Relaxed structures from a DFT study of Au on Sb's site in Sb2Te3 (R-3m)

They can include metastable forms and reference structures, such as a clean host or a free molecule. Learned potentials proposed many of the starting structures, and made any amorphous part.

A periodic cell (AuSb19Te30), relaxed in r2SCAN+rVV10:
50
Lattice="10.7161 -3.7122 0 -4.2864 2.4748 -10.3073 0 14.8487 0" pbc="T T T"
Te 0.037 2.438 -10.284
Te -2.144 6.197 -10.277
Te 6.411 6.172 -10.303
Te 4.13 2.363 -10.08
Sb 0.043 12.401 -8.412
Sb -2.083 16.088 -8.394
Au 2.244 1.333 -8.273
Sb 4.246 4.938 -8.257
Sb -2.183 8.69 -8.314
Sb 2.133 8.667 -8.343
Sb 6.41 8.664 -8.321
Sb 4.311 12.379 -8.338
Sb 6.419 1.236 -8.248
Sb 0.016 4.965 -8.207
Te 0.213 14.961 -6.886
Te 4.251 0.007 -6.676
Te 2.112 11.17 -6.67
Te -2.134 3.679 -6.572
Te 2.117 3.74 -6.605
Te 6.407 3.727 -6.567
Te -0.033 7.474 -6.598
Te 4.242 7.459 -6.602
Te 6.417 11.144 -6.646
Te -2.154 11.211 -6.632
Te 6.42 -1.244 -3.778
Te 8.579 9.925 -3.759
Te 4.331 2.411 -3.659
Te 8.594 2.419 -3.681
Te 0.031 2.48 -3.655
Te 2.128 6.117 -3.698
Te 6.431 6.106 -3.737
Te -0.014 9.882 -3.696
Te 4.249 9.886 -3.712
Te 2.134 13.649 -3.688
Sb 8.592 -2.471 -2.075
Sb 6.465 1.224 -1.982
Sb 4.311 4.935 -1.995
Sb 8.516 4.96 -2
Sb 2.102 8.649 -1.992
Sb -0.003 12.394 -2.022
Sb 4.268 12.37 -2.039
Sb 0.014 4.932 -1.946
Sb 6.416 8.752 -1.939
Sb 2.228 1.216 -1.841
Te 2.123 11.148 -0.058
Te 6.433 11.112 -0.092
Te -0.007 0.018 -0.018
Te 6.422 3.676 -0.01
Te 4.273 7.411 -0.024
Te 8.547 7.432 -0.036

A periodic cell (AuSb19Te30, charge -2), relaxed in r2SCAN+rVV10:
50
Lattice="10.7161 -3.7122 0 -4.2864 2.4748 -10.3073 0 14.8487 0" pbc="T T T"
Sb 0.011 4.944 -8.362
Sb 4.24 4.913 -8.398
Sb -2.183 8.671 -8.41
Sb 2.115 8.671 -8.4
Sb 6.418 8.659 -8.397
Sb -0.008 12.423 -8.352
Sb 4.288 12.391 -8.377
Sb -2.106 16.068 -8.412
Sb 6.419 1.223 -8.331
Au 2.133 1.241 -7.14
Te -2.142 3.722 -6.656
Te 6.385 3.728 -6.666
Te 4.255 7.423 -6.727
Te -0.045 7.461 -6.691
Te 6.401 11.138 -6.707
Te -2.193 11.153 -6.685
Te 2.118 11.175 -6.67
Te -0.151 14.822 -6.657
Te 4.389 -0.044 -6.645
Te 2.109 3.864 -6.646
Te 6.457 -1.252 -3.732
Te 4.313 2.45 -3.697
Te 0.023 2.464 -3.698
Te 8.576 2.455 -3.724
Te 2.148 6.201 -3.702
Te 6.426 6.195 -3.721
Te 0.007 9.894 -3.737
Te 4.306 9.921 -3.705
Te 8.56 9.895 -3.707
Te 2.16 13.624 -3.713
Sb 8.518 4.971 -2.076
Sb 8.594 -2.451 -2.035
Sb 6.446 1.237 -1.992
Sb 4.273 4.977 -2.045
Sb 2.11 8.624 -2.031
Sb -0.01 12.393 -2.015
Sb 4.29 12.384 -2.025
Sb 2.23 1.207 -1.907
Sb -0.098 4.871 -1.917
Sb 6.423 8.808 -1.9
Te -0.009 0.008 -0.057
Te 2.129 3.736 -0.05
Te 6.423 3.722 -0.054
Te -0.015 7.435 -0.06
Te 8.556 7.428 -0.054
Te 2.136 11.153 -0.05
Te 4.337 -0.015 -0.016
Te 8.515 -0.035 -0.03
Te 4.258 7.435 -0.031
Te 6.43 11.206 -0.037

A periodic cell (AuSb19Te30, charge -1, atomic moments summing to 0.7 μB), relaxed in r2SCAN+rVV10 with forces of up to 0.18 eV/Å left:
50
Lattice="10.7161 -3.7122 0 -4.2864 2.4748 -10.3073 0 14.8487 0" pbc="T T T"
Te 0.04 2.44 -10.285
Te -2.156 6.194 -10.286
Te 4.133 2.375 -10.136
Sb 2.129 8.674 -8.351
Sb 0.028 12.412 -8.393
Sb -2.084 16.069 -8.385
Sb 6.415 1.22 -8.271
Sb 4.239 4.938 -8.28
Sb -2.185 8.685 -8.322
Sb 6.413 8.658 -8.341
Sb 4.307 12.387 -8.34
Sb 0.012 4.959 -8.247
Au 2.253 1.342 -8.137
Te 0.138 14.924 -6.837
Te 4.272 -0.015 -6.679
Te 6.414 11.134 -6.659
Te 2.11 11.172 -6.659
Te -2.146 3.688 -6.597
Te 6.394 3.722 -6.589
Te 2.101 3.753 -6.624
Te 4.237 7.447 -6.624
Te -0.038 7.463 -6.612
Te -2.165 11.196 -6.637
Te 6.423 -1.251 -3.738
Te 4.323 2.422 -3.658
Te 8.588 2.425 -3.676
Te 2.115 6.128 -3.675
Te 6.422 6.128 -3.726
Te -0.01 9.876 -3.701
Te 4.259 9.89 -3.698
Te 8.579 9.93 -3.739
Te 2.139 13.646 -3.692
Te 0.022 2.483 -3.65
Sb 8.597 -2.455 -2.026
Sb 6.461 1.221 -1.966
Sb 4.297 4.946 -1.997
Sb 8.509 4.961 -2.005
Sb 2.098 8.63 -1.994
Sb -0.008 12.398 -2.027
Sb 4.272 12.377 -2.016
Sb -0.038 4.897 -1.913
Sb 6.42 8.773 -1.927
Sb 2.236 1.213 -1.844
Te 6.428 11.142 -0.064
Te 10.703 -3.703 -0.023
Te 6.418 3.692 -0.006
Te 10.684 3.697 0.001
Te 4.266 7.412 -0.017
Te 8.545 7.427 -0.035
Te 2.119 11.142 -0.043

A periodic cell (AuSb37Te57, charge -2), relaxed in r2SCAN+rVV10:
95
Lattice="-4.2864 9.8991 -10.3073 -15.0026 3.7122 0 -4.2864 12.3739 10.3073" pbc="T T T"
Te -4.287 9.895 -10.298
Sb -17.161 12.371 -8.346
Sb -12.866 12.37 -8.334
Sb -8.58 12.371 -8.339
Te -4.286 7.418 -6.652
Te -15.001 11.139 -6.652
Te -10.713 11.14 -6.654
Te -6.429 11.136 -6.655
Te -17.146 14.847 -6.655
Te -12.858 14.838 -6.659
Te -8.567 14.864 -6.633
Te -10.715 6.192 -3.638
Te -6.41 6.202 -3.611
Te -17.146 9.913 -3.616
Te -12.859 9.905 -3.639
Te -8.556 9.908 -3.618
Te -4.28 9.905 -3.629
Te -15.021 13.615 -3.611
Te -10.693 13.598 -3.634
Te -6.423 13.613 -3.623
Te -17.149 17.302 -3.599
Te -12.915 17.292 -3.621
Te -8.572 17.326 -3.644
Sb -12.861 4.954 -1.96
Sb -8.548 4.965 -1.958
Sb -10.69 8.68 -1.959
Sb -12.809 12.401 -1.973
Sb -10.742 16.064 -1.98
Sb -6.433 16.086 -1.953
Sb -12.866 19.757 -1.982
Sb -8.589 19.801 -1.967
Sb -14.991 8.682 -1.94
Sb -6.393 8.687 -1.919
Sb -17.128 12.382 -1.931
Sb -19.277 16.085 -1.933
Sb -17.118 19.801 -1.936
Sb -4.267 5.094 -1.83
Sb -8.461 12.331 -1.849
Sb -15.094 16.024 -1.826
Te -10.716 3.706 0.002
Te -6.433 3.705 0.003
Te -2.14 3.71 0.009
Te -12.855 7.42 0.006
Te -8.569 7.423 0.008
Te -4.287 7.485 0.032
Te -15.001 11.148 0.015
Te -10.711 11.138 0.002
Te -6.388 11.11 0.025
Te -17.207 14.81 0.05
Te -12.836 14.837 0.021
Te -8.575 14.858 0.005
Te -19.287 18.559 0.016
Te -14.983 18.565 0.031
Te -10.723 18.557 0.01
Te -21.435 22.279 0.009
Te -17.14 22.27 0.014
Te -12.853 22.279 0.012
Sb -15.014 6.18 1.966
Sb -10.715 6.179 1.965
Sb -6.426 6.211 2.01
Sb -17.148 9.928 1.982
Sb -12.856 9.889 1.961
Sb -8.535 9.89 1.983
Sb -15.04 13.575 2.004
Sb -10.711 13.594 1.98
Sb -6.413 13.585 1.984
Sb -17.189 17.288 1.993
Sb -12.891 17.296 1.973
Sb -8.585 17.305 1.97
Sb -19.292 21.033 1.959
Sb -15.019 21.017 1.973
Sb -10.734 21.012 1.962
Au -4.277 9.882 3.24
Te -14.993 8.658 3.638
Te -10.714 8.663 3.63
Te -6.429 16.08 3.642
Te -6.544 8.591 3.717
Te -17.007 12.295 3.72
Te -12.841 12.368 3.656
Te -8.549 12.352 3.676
Te -15.015 16.066 3.677
Te -10.71 16.072 3.661
Te -19.288 16.214 3.696
Te -17.141 19.798 3.65
Te -12.859 19.786 3.659
Te -14.971 11.114 6.702
Te -10.722 11.125 6.657
Te -6.431 11.139 6.664
Te -17.147 14.844 6.665
Te -12.854 14.852 6.666
Te -8.564 14.884 6.691
Te -19.289 18.599 6.682
Sb -10.666 13.642 8.33
Sb -6.451 13.641 8.341
Sb -14.986 13.614 8.355

A periodic cell (AuSb37Te57, charge -2), relaxed in r2SCAN+rVV10:
95
Lattice="-4.2864 9.8991 -10.3073 -15.0026 3.7122 0 -4.2864 12.3739 10.3073" pbc="T T T"
Te -4.286 9.893 -10.301
Sb -17.158 12.377 -8.334
Sb -12.861 12.379 -8.314
Sb -8.573 12.373 -8.325
Te -4.291 7.42 -6.621
Te -15.007 11.143 -6.616
Te -10.718 11.142 -6.614
Te -6.433 11.136 -6.621
Te -12.862 14.849 -6.62
Te -17.152 14.85 -6.617
Te -8.574 14.868 -6.597
Te -10.71 6.189 -3.676
Te -12.851 9.903 -3.676
Te -8.549 9.908 -3.65
Te -4.279 9.904 -3.663
Te -10.708 13.608 -3.67
Te -8.567 17.319 -3.683
Te -6.408 6.2 -3.645
Te -17.15 9.919 -3.64
Te -15.018 13.62 -3.641
Te -6.413 13.598 -3.648
Te -17.144 17.303 -3.635
Te -12.912 17.289 -3.623
Sb -12.867 4.949 -1.979
Sb -8.553 4.959 -1.973
Sb -14.999 8.679 -1.958
Sb -10.694 8.671 -1.973
Sb -12.815 12.388 -1.986
Sb -10.751 16.053 -1.997
Sb -6.441 16.076 -1.969
Sb -12.875 19.746 -1.993
Sb -17.13 19.797 -1.957
Sb -8.594 19.791 -1.988
Sb -6.402 8.681 -1.932
Sb -8.464 12.322 -1.854
Sb -17.137 12.391 -1.932
Sb -19.272 16.073 -1.937
Sb -4.277 5.085 -1.836
Sb -15.095 16.022 -1.84
Te -10.716 3.707 0.003
Te -6.433 3.701 -0.001
Te -2.137 3.706 0.01
Te -12.856 7.424 0.007
Te -8.572 7.418 0.004
Te -4.29 7.481 0.029
Te -10.717 11.139 0
Te -6.385 11.111 0.023
Te -15.003 11.15 0.02
Te -17.206 14.813 0.048
Te -12.84 14.841 0.017
Te -8.57 14.855 0.004
Te -19.285 18.561 0.02
Te -14.984 18.561 0.027
Te -10.723 18.556 0.012
Te -21.43 22.273 0.011
Te -17.139 22.272 0.016
Te -12.853 22.281 0.012
Sb -15.006 6.184 1.982
Sb -10.709 6.187 1.984
Sb -6.416 6.218 2.02
Sb -17.141 9.938 2.005
Sb -12.85 9.894 1.98
Sb -8.525 9.887 2.005
Sb -15.035 13.588 2.012
Sb -10.702 13.598 1.993
Sb -6.404 13.593 2.006
Sb -17.182 17.291 2.005
Sb -12.88 17.303 1.989
Sb -8.577 17.308 1.984
Sb -19.284 21.043 1.974
Sb -15.011 21.025 1.988
Sb -10.725 21.018 1.97
Au -4.281 9.888 3.233
Te -6.543 8.592 3.724
Te -15.002 8.657 3.678
Te -10.715 8.662 3.676
Te -17.02 12.306 3.739
Te -8.552 12.349 3.709
Te -12.844 12.373 3.682
Te -15.021 16.073 3.715
Te -10.711 16.073 3.696
Te -6.437 16.086 3.679
Te -19.287 16.215 3.727
Te -17.14 19.8 3.682
Te -12.857 19.792 3.693
Te -10.714 11.122 6.628
Te -6.424 11.125 6.627
Te -17.141 14.841 6.626
Te -12.845 14.846 6.628
Te -8.565 14.868 6.643
Te -14.968 11.113 6.661
Te -19.286 18.601 6.651
Sb -14.991 13.607 8.336
Sb -10.672 13.644 8.318
Sb -6.464 13.637 8.32

A periodic cell (AuSb19Te30, charge -2), relaxed in HSE06:
50
Lattice="10.7161 -3.7122 0 -4.2864 2.4748 -10.3073 0 14.8487 0" pbc="T T T"
Sb 0.008 4.948 -8.367
Sb 4.239 4.92 -8.398
Sb -2.184 8.671 -8.423
Sb 2.115 8.667 -8.412
Sb 6.418 8.652 -8.411
Sb -0.013 12.414 -8.364
Sb 4.302 12.388 -8.378
Sb -2.104 16.053 -8.42
Sb 6.424 1.212 -8.33
Au 2.136 1.242 -7.14
Te 4.258 7.424 -6.764
Te 4.409 -0.065 -6.653
Te -2.14 3.722 -6.688
Te 6.387 3.718 -6.699
Te 2.11 3.885 -6.67
Te -0.042 7.46 -6.726
Te -2.198 11.149 -6.719
Te 6.405 11.13 -6.742
Te 2.114 11.175 -6.706
Te -0.162 14.798 -6.678
Te 6.454 -1.242 -3.699
Te -0.002 2.475 -3.66
Te 4.313 2.45 -3.655
Te 8.565 2.451 -3.687
Te 2.16 6.208 -3.682
Te 6.429 6.18 -3.704
Te 0.002 9.894 -3.705
Te 4.307 9.938 -3.664
Te 8.564 9.909 -3.67
Te 2.161 13.621 -3.674
Sb 8.504 4.974 -2.076
Sb 8.601 -2.442 -2.028
Sb 6.449 1.245 -1.987
Sb 4.272 4.99 -2.044
Sb 2.103 8.611 -2.024
Sb -0.01 12.396 -2.003
Sb 4.294 12.385 -2.02
Sb 2.24 1.206 -1.888
Sb -0.108 4.866 -1.895
Sb 6.425 8.824 -1.889
Te -0.01 0.008 -0.06
Te 8.546 -0.01 -0.053
Te 2.126 3.739 -0.055
Te -0.008 7.435 -0.06
Te 8.555 7.426 -0.057
Te 6.426 11.168 -0.057
Te 4.307 0.009 -0.034
Te 6.425 3.723 -0.049
Te 4.26 7.425 -0.036
Te 2.136 11.16 -0.048

A periodic cell (AuSb19Te30), relaxed in HSE06:
50
Lattice="10.7161 -3.7122 0 -4.2864 2.4748 -10.3073 0 14.8487 0" pbc="T T T"
Te 0.019 2.444 -10.293
Te -2.142 6.201 -10.291
Te 6.417 6.173 -10.303
Te 4.129 2.363 -10.082
Sb 2.135 8.667 -8.351
Sb 0.047 12.392 -8.42
Sb -2.084 16.096 -8.4
Sb 6.421 1.233 -8.256
Au 2.254 1.337 -8.271
Sb 4.243 4.937 -8.266
Sb -2.177 8.687 -8.33
Sb 6.411 8.656 -8.326
Sb 4.32 12.375 -8.337
Sb 0.015 4.97 -8.213
Te 0.205 14.954 -6.94
Te 4.272 -0.01 -6.692
Te 6.411 11.134 -6.68
Te -2.16 11.201 -6.666
Te 2.118 11.169 -6.705
Te -2.129 3.68 -6.589
Te 6.41 3.728 -6.602
Te 2.115 3.77 -6.629
Te -0.025 7.468 -6.63
Te 4.242 7.458 -6.635
Te 6.426 -1.236 -3.756
Te 2.119 6.118 -3.659
Te 6.429 6.09 -3.718
Te -0.022 9.877 -3.658
Te 4.244 9.886 -3.68
Te 8.563 9.92 -3.71
Te 2.148 13.642 -3.652
Te 4.334 2.415 -3.623
Te 8.597 2.418 -3.647
Te 0.02 2.499 -3.623
Sb 8.595 -2.47 -2.078
Sb 6.465 1.235 -1.982
Sb 4.318 4.944 -1.986
Sb 8.504 4.965 -1.991
Sb 2.099 8.65 -1.977
Sb 0 12.398 -2.018
Sb 4.275 12.365 -2.031
Sb 0.015 4.941 -1.939
Sb 6.404 8.755 -1.919
Sb 2.227 1.219 -1.834
Te 2.119 11.149 -0.06
Te 6.436 11.096 -0.094
Te 10.706 -3.697 -0.019
Te 6.423 3.682 -0.013
Te 4.276 7.408 -0.026
Te 8.543 7.431 -0.039

A periodic cell (AuSb19Te30, charge -2), relaxed in DD-RSH-CAM:
50
Lattice="10.7161 -3.7122 0 -4.2864 2.4748 -10.3073 0 14.8487 0" pbc="T T T"
Sb 0.007 4.941 -8.363
Sb 4.244 4.914 -8.399
Sb -2.184 8.674 -8.41
Sb 2.116 8.672 -8.401
Sb 6.414 8.651 -8.4
Sb -0.009 12.415 -8.362
Sb 4.292 12.39 -8.379
Sb -2.1 16.068 -8.414
Sb 6.418 1.217 -8.333
Au 2.135 1.244 -7.15
Te -2.15 3.725 -6.657
Te 6.387 3.721 -6.667
Te 4.25 7.417 -6.736
Te -0.044 7.456 -6.699
Te 6.407 11.135 -6.721
Te -2.195 11.154 -6.69
Te 2.113 11.177 -6.675
Te 4.416 -0.068 -6.618
Te 2.11 3.902 -6.636
Te -0.174 14.791 -6.641
Te 6.457 -1.238 -3.742
Te 8.571 2.444 -3.713
Te 0.011 2.472 -3.668
Te 4.325 2.451 -3.673
Te 2.143 6.194 -3.707
Te 6.427 6.199 -3.721
Te 0.01 9.9 -3.737
Te 4.306 9.927 -3.687
Te 8.565 9.903 -3.704
Te 2.163 13.62 -3.698
Sb 8.517 4.971 -2.08
Sb 8.585 -2.45 -2.034
Sb 6.448 1.234 -1.987
Sb 4.268 4.987 -2.048
Sb 2.106 8.613 -2.031
Sb -0.015 12.395 -2.013
Sb 4.3 12.389 -2.025
Sb 2.231 1.209 -1.905
Sb -0.094 4.882 -1.91
Sb 6.429 8.81 -1.901
Te -0.007 0.01 -0.062
Te 8.544 -0.016 -0.053
Te 2.127 3.737 -0.053
Te 6.422 3.723 -0.053
Te -0.014 7.433 -0.06
Te 8.553 7.425 -0.056
Te 2.135 11.156 -0.05
Te 6.428 11.177 -0.057
Te 4.31 0.002 -0.035
Te 4.262 7.429 -0.033

A periodic cell (AuSb19Te30), relaxed in DD-RSH-CAM with forces of up to 0.10 eV/Å left:
50
Lattice="10.7161 -3.7122 0 -4.2864 2.4748 -10.3073 0 14.8487 0" pbc="T T T"
Te -2.141 6.201 -10.293
Te 4.143 2.377 -10.104
Sb 0.036 12.407 -8.396
Sb -2.077 16.087 -8.384
Sb 4.236 4.926 -8.257
Sb -2.186 8.686 -8.319
Sb 2.133 8.671 -8.34
Sb 6.411 8.653 -8.31
Sb 4.326 12.384 -8.309
Sb 6.41 1.229 -8.245
Au 2.263 1.328 -8.222
Sb 0.017 4.966 -8.199
Te 0.165 14.932 -6.877
Te 2.113 11.177 -6.668
Te 4.326 -0.035 -6.629
Te -2.133 3.684 -6.568
Te 6.405 3.728 -6.568
Te 2.11 3.789 -6.581
Te -0.036 7.482 -6.608
Te 4.239 7.457 -6.607
Te 6.424 11.124 -6.644
Te -2.167 11.195 -6.631
Te 6.426 -1.247 -3.783
Te 6.432 6.095 -3.751
Te 8.569 9.919 -3.755
Te 4.337 2.414 -3.662
Te 8.592 2.42 -3.679
Te 0.016 2.498 -3.662
Te 2.125 6.136 -3.69
Te -0.012 9.878 -3.69
Te 4.249 9.881 -3.717
Te 2.139 13.649 -3.693
Sb 8.594 -2.465 -2.091
Sb 6.465 1.226 -1.997
Sb 4.312 4.939 -2.003
Sb 8.512 4.966 -2.007
Sb 2.102 8.646 -1.99
Sb 0.001 12.401 -2.032
Sb 4.273 12.367 -2.049
Sb 2.231 1.223 -1.852
Sb 0.004 4.93 -1.944
Sb 6.417 8.752 -1.941
Te 6.438 11.097 -0.102
Te 2.12 11.152 -0.061
Te -0.01 0.02 -0.024
Te 4.288 -0.025 -0.007
Te 6.421 3.682 -0.019
Te 10.701 3.702 0.001
Te 4.277 7.407 -0.026
Te 8.547 7.435 -0.039
